First-principles data

Pb3Ag (space group I4/mmm, tetragonal), +1.5% biaxial strain in the (100) plane, other dimensions held / PBEsol / computed band gap 0.00 eV
copper iron tin sulfide (space group Fmm2, orthorhombic), +4.5% biaxial strain in the (100) plane, other dimensions held / LDA / computed band gap 0.00 eV [experiment: unstrained Cu2FeSnS4 (tetragonal stannite, I-42m): band gap 1.32 eV (powder, UV-Vis-NIR absorption)]
ZnCdO2 (space group P4/mmm, tetragonal) / WC / computed band gap 0.00 eV
In5PAs4 (space group R3m, rhombohedral) / HSE03 / computed band gap 0.37 eV
trigonal Te (space group P3121), +2.4% biaxial strain in the (0001) plane, other dimensions held / HSE06+SOC (remark: doubtful: the step to a band edge, which was taken from another method's bands, may not hold here) / computed band gap 0.28 eV [experiment: unstrained Te (P3221): band gap 0.33 eV]
FeCrB8 (space group P2/m, monoclinic), +1.2% biaxial strain in the (001) plane / LAK / computed band gap 0.00 eV
zinc blende gallium(III) nitride / GW (G0W0@PBE) / computed band gap 2.77 eV [experiment: band gap 3.3 eV (zincblende, 0 K, direct)]
Ga2CS (space group R3m, rhombohedral), -2% uniaxial strain along [0001] / HSE06@PBE / computed band gap 1.80 eV
CaPbSb4O12 (space group P-31m, trigonal), +2% uniaxial strain along [1-100] / HSE06@PBE / computed band gap 3.63 eV
AlBAs2 (space group R3m, rhombohedral) / HSE03 / computed band gap 0.89 eV
Na3Li3Sb2 (space group P3m1) / PBE / computed band gap 0.93 eV
Sr2PdO3 (space group Immm), +1.2% biaxial strain in the (001) plane / HSE06@PBE / computed band gap 1.91 eV
AlGa2As3 (space group P3m1, trigonal) / HSEsol / computed band gap 1.29 eV
InYN2 (space group R-3m, rhombohedral) / GW (G0W0@PBE) / computed band gap 2.08 eV
WSi (space group P-6m2) / PBEsol / computed band gap 0.00 eV
SnCd2ZnO4 (space group P3m1) / PBE+D3(BJ) / computed band gap 0.00 eV
ZnCdTe2 (space group R3m, rhombohedral) / revPBE / computed band gap 0.73 eV
Zr2Hf3S3Se7 (space group P3m1, trigonal), +1.5% biaxial strain in the (0001) plane / r2SCAN+D3(BJ) / computed band gap 0.76 eV
NbTi (space group I41/amd, tetragonal) / r2SCAN / computed band gap 0.00 eV
AlNaTe2 (space group I4/mcm, tetragonal), +4.5% uniaxial strain along [100], other dimensions held / PBE / computed band gap 1.32 eV
SnLa2SrO6 (space group P21/c, monoclinic), at 6 GPa / PBE / computed band gap 2.07 eV
Pd2Au (space group Immm), +4.5% shear strain between [100] and [010] / PBE / computed band gap 0.00 eV
zinc blende indium(III) nitride, at 3 GPa / HSE03 / computed band gap 0.29 eV [experiment: InN (zincblende, F-43m) at ambient pressure: band gap 0.61 eV (direct)]
Pd3P2S8 (space group P-3m1), -1.5% uniaxial strain along [1-100] / HSE06@PBE / computed band gap 2.51 eV [experiment: unstrained Pd3P2S8 (trigonal layered kagome, P-3m1): band gap 2.0 eV (single crystal, optical transmittance)]